First-principles data

According to DFT-LDA, MnFe6Co (space group Amm2) has a density of states N(E) averaged over approximately EF ± 0.4 eV of 1.226 states/eV per atom, a spin polarisation of the electronic states near the Fermi level of 24.32 % and a highest spin moment of any atom of 2.207 μB. At the GGA-PBEsol level, FeCoPtNi (space group R3m) shows a density of states N(E) averaged over approximately EF ± 0.4 eV of 1.239 states/eV per atom, a spin polarisation of the electronic states near the Fermi level of -63.77 % and a highest spin moment of any atom of 2.727 μB. At the GGA-PBEsol level, α-Ti (space group P6_3/mmc) shows a density of states N(E) averaged over approximately EF ± 0.4 eV of 1.207 states/eV per atom, a ħω_p (directional average) of 3.952 eV, a ħω_p,ab of 3.897 eV, an ωp ∥ c of 4.059 eV, a ⟨ρλ⟩ (orientational average) of 11.33 10⁻¹⁶ Ω m² and a ρλ perpendicular to the c-axis of 12.45 10⁻¹⁶ Ω m². In experiments on it, the plasma energy is 2.52 eV (Drude fit by eye to infrared optical constants). According to GGA-PBE, B1 HfC has a density of states N(E) averaged over approximately EF ± 0.4 eV of 0.149 states/eV per atom. According to GGA-PBE, CoNiB2 (space group Amm2) has a density of states N(E) averaged over approximately EF ± 0.4 eV of 0.458 states/eV per atom. At the GGA-PBEsol level, CoIrNi2Cu4 (space group Pm) ((1+1) SL) shows a density of states N(E) averaged over approximately EF ± 0.4 eV of 0.950 states/eV per atom, a spin polarisation of the electronic states near the Fermi level of -40.61 % and a highest spin moment of any atom of 1.614 μB. According to GGA-PBEsol, TaWN (space group R-3m) (4 + 4 superlattice) has a density of states N(E) averaged over approximately EF ± 0.4 eV of 0.522 states/eV per atom. According to GGA-PBEsol, HfVO4 (space group I-4m2) (remark: doubtful) has a density of states N(E) averaged over approximately EF ± 0.4 eV of 0.440 states/eV per atom and a spin polarisation of the electronic states near the Fermi level of 91.76 %. According to GGA-PBE, Mo6IrPt (space group Pm-3) ((1+1) SL) has a density of states N(E) averaged over approximately EF ± 0.4 eV of 1.119 states/eV per atom. At the PW91 level, ordered PtGe0.5Si0.5 (space group Pmn2_1) shows a density of states N(E) averaged over approximately EF ± 0.4 eV of 0.271 states/eV per atom. At the optB86b-vdW level, Hf4CN3 (space group C2/m) shows a density of states N(E) averaged over approximately EF ± 0.4 eV of 0.263 states/eV per atom. According to TPSS, WGeSi (space group I4mm) has a density of states N(E) averaged over approximately EF ± 0.4 eV of 0.200 states/eV per atom. At the GGA-PBEsol level, TiNbCN (space group P3m1) shows a density of states N(E) averaged over approximately EF ± 0.4 eV of 0.305 states/eV per atom. According to GGA-PBEsol, AgCuNiIn (space group P4/mmm) (1 + 1 superlattice) has a density of states N(E) averaged over approximately EF ± 0.4 eV of 0.487 states/eV per atom. According to SCAN, SnPbGeSi (space group Pmm2) ((1+1) SL) has a density of states N(E) averaged over approximately EF ± 0.4 eV of 0.075 states/eV per atom. According to rSCAN, Fe2PtPd (space group Pmmm) has a density of states N(E) averaged over approximately EF ± 0.4 eV of 0.599 states/eV per atom, a spin polarisation of the electronic states near the Fermi level of -54.44 % and a highest spin moment of any atom of 3.156 μB. According to SCAN, FeNiB2 (space group Pmc2_1) has a density of states N(E) averaged over approximately EF ± 0.4 eV of 0.334 states/eV per atom. According to GGA-PBEsol, TaMo2 (space group Fmmm) has a density of states N(E) averaged over approximately EF ± 0.4 eV of 0.546 states/eV per atom. At the GGA-PBE level, PdPtNi2Zn4 (space group Pmmm) ((2+2) SL) shows a density of states N(E) averaged over approximately EF ± 0.4 eV of 0.315 states/eV per atom. At the GGA-PBEsol level, PdNiSi2 (space group Pmn21) shows a density of states N(E) averaged over approximately EF ± 0.4 eV of 0.276 states/eV per atom. At the GGA-PBEsol level, ZrWN2 (space group P-3m1) shows a density of states N(E) averaged over approximately EF ± 0.4 eV of 0.333 states/eV per atom. According to PBEsol+D3(BJ), Li2CuHgSb2 (space group P3m1) (2 + 2 superlattice) has a density of states N(E) averaged over approximately EF ± 0.4 eV of 0.289 states/eV per atom. According to r2SCAN meta-GGA, HfZrCN (space group P-6m2) ((2+2) SL) has a density of states N(E) averaged over approximately EF ± 0.4 eV of 0.245 states/eV per atom. At the GGA-PBEsol level, TiNbCuRuAl4 (space group P-4m2) ((2+2) SL) shows a density of states N(E) averaged over approximately EF ± 0.4 eV of 0.626 states/eV per atom.